formula; space group; theory; remark; heat of formation [eV/atom]; measured
LiLu4ScS8; No. 216; optB88-vdW; -; -2.2; -
CuSbI4; P2/m; DFT-LDA; -; -0.5; -
HfZr2N3; P-3m1; TPSS; -; -1.9; -
LiNbO3 (lithium niobate); No. 15; DFT (PBE); doubtful: it includes the strain energy of another functional's geometry; -2.6; LiNbO3 (rhombohedral, R3c): formation enthalpy -1342 kJ/mol (powder, 298 K, oxide melt solution calorimetry with thermochemical cycle)